Simulation summary

Calculations on MgZn4Se2Te3 in I-4m2, tetragonal (uniaxial [001] strain of -2.4%) with r²SCAN yield a calculated band-gap energy of 1.77 eV.
With PBEsol, we obtain for ZrVPb in I4/mmm, tetragonal (in the ZrVSb lattice) (remark: without LO-TO splitting) a highest phonon wavenumber at q = 0 (without LO–TO splitting) of 283 1/cm.
Calculations on GaPbO3 in P-31m, trigonal with HSE06 yield a calculated Eg (direct) of 0.936 eV.
Calculations on In2AlP3 in Cm, monoclinic with LDA yield a cell volume per atom of 19.8 A^3/atom.
With revTPSS, we obtain for VTa3Nb2C6 in P3m1, trigonal a calculated band-gap energy of 0.00 eV.
Calculations on KTlCu4Nb2S8 in Pm (+2% biaxial strain in the (100) plane) with r²SCAN (remark: without LO-TO splitting) yield a highest phonon wavenumber at q = 0 (without LO–TO splitting) of 443 1/cm.
With rev-vdW-DF2, we obtain for CdI2-type SiS2 in P-3m1 (at 3 GPa) (remark: without LO-TO splitting) a highest phonon wavenumber at q = 0 (without LO–TO splitting) of 566 1/cm. Measurements on SiS2 (bulk chain structure of edge-sharing tetrahedra, Ibam) at ambient pressure find a highest zone-centre phonon of 630 cm⁻¹ (Raman).
With PBEsol, we obtain for Nb3Zn2 in I4/mmm, tetragonal (in the Nb3Au2 lattice) a DOS within ~0.2 eV of EF of 0.804 states/eV per atom, an intraband plasma frequency ωp (isotropic average) of 4.361 eV, an ab-plane unscreened plasma frequency of 4.304 eV, a Drude ħω_p (c-axis component) of 4.473 eV, a ρ0λ averaged over transport directions of 10.93 10⁻¹⁶ Ω m² and a ρλ perpendicular to the c-axis of 10.93 10⁻¹⁶ Ω m².
Calculations on SnPbSeTe in Pmc21 with r2SCAN+rVV10 yield a cell volume per atom of 30.4 A^3/atom.
With HSE06, we obtain for TiRh5 in Cmmm, orthorhombic a lowest zone-centre optic mode frequency (negative when imaginary) of 133.3 1/cm.
Calculations on Zn3HgS3Se in Pm, monoclinic with Stillinger-Weber (force field) yield a modulus of rigidity (Hill average) of 27.54 GPa, an E_Hill of 73.65 GPa, a largest normal-mode wavenumber at the simulation cell's Brillouin-zone center of 448.5 1/cm, a polycrystalline Poisson's ratio ν (Hill average) of 0.337, a polycrystalline longitudinal sound velocity of 4.546 km s⁻¹ and a shear sound speed (polycrystalline) of 2.253 km s⁻¹.
With rVV10, we obtain for 1T-TiTe2 in P-3m1, trigonal (uniaxial [1-100] strain of +1.5%) (remark: without LO-TO splitting) a highest phonon wavenumber at q = 0 (without LO–TO splitting) of 248 1/cm.